Computed values

## tetragonal Ag₄Se₅Sn (I4/m), neutral Ag_{Sn}, 40 atoms per supercell, pure elements as reference
MACE-MPA-0 (machine-learned potential) results
defect formation energy: 1.30 eV

## monoclinic Cd₃MgTe₄(010) surface (Cm), t_film = 11.5 Å
DFT-PBEsol results
ionization energy: 5.48 eV

## cubic GaTi₃(111) surface (Pm3̄m), t_film = 6.9 Å
WC results
density of states within about 0.2 eV of the Fermi level: 1.928 states/eV per atom

## trigonal tantalum digermanide (P3₂12), Co_{Ge}, 1-in-18 replacement
SOGGA results
remark: doubtful: it includes the strain energy of another functional's geometry
substitution energy: 0.89 eV

## tetragonal Be₂CuGaTe₄ (I4̄2m), Se_{Te}, 1-in-16 replacement
PET-OMat-S (machine-learned potential) results
substitution energy: -0.43 eV

## Pt3Al (P4/mbm), Ta substituting for Pt (site 3 of 3), 1 in 24
DFT (r2SCAN) results
lattice constant a: 5.459 Å
lattice constant c: 7.994 Å
change in volume per atom: 0.969 %

## trigonal IO₆RhSr(112̄0) surface (P312), t_film = 10.4 Å
DFT (r2SCAN) results
ionization energy: 5.79 eV

## cubic As₃PPu₄ (Pm3̄m), Zn_{P}, 1-in-4 replacement
DFT (r2SCAN) results
remark: doubtful: the cell isn't fully relaxed
substitution energy: 3.22 eV

## tetragonal zirconium titanate(110) surface (I4₁md), t_film = 4.7 Å
DFT (r2SCAN) results
computed band gap: 4.24 eV
measured: bulk ZrTiO4 (alloy, Pbcn): band gap 3.65 eV (diffuse reflectance at room temperature)

## tetragonal Cd₄SSeTe₂ (I4̄)
DFT (r2SCAN) results
transverse speed of sound in a polycrystal: 1.664 km/s
elastic Debye temperature: 177.6 K

## tetragonal Mg₃RhSc₄(110) surface (P4/mmm), t_film = 11.5 Å
DFT-PBEsol results
remark: doubtful
spin polarisation near the Fermi level: 2.98 %

## Ga5N2P3 (Imm2), (100) surface, 5.4 Å film
DFT (r2SCAN) results
surface energy: 0.95 J/m2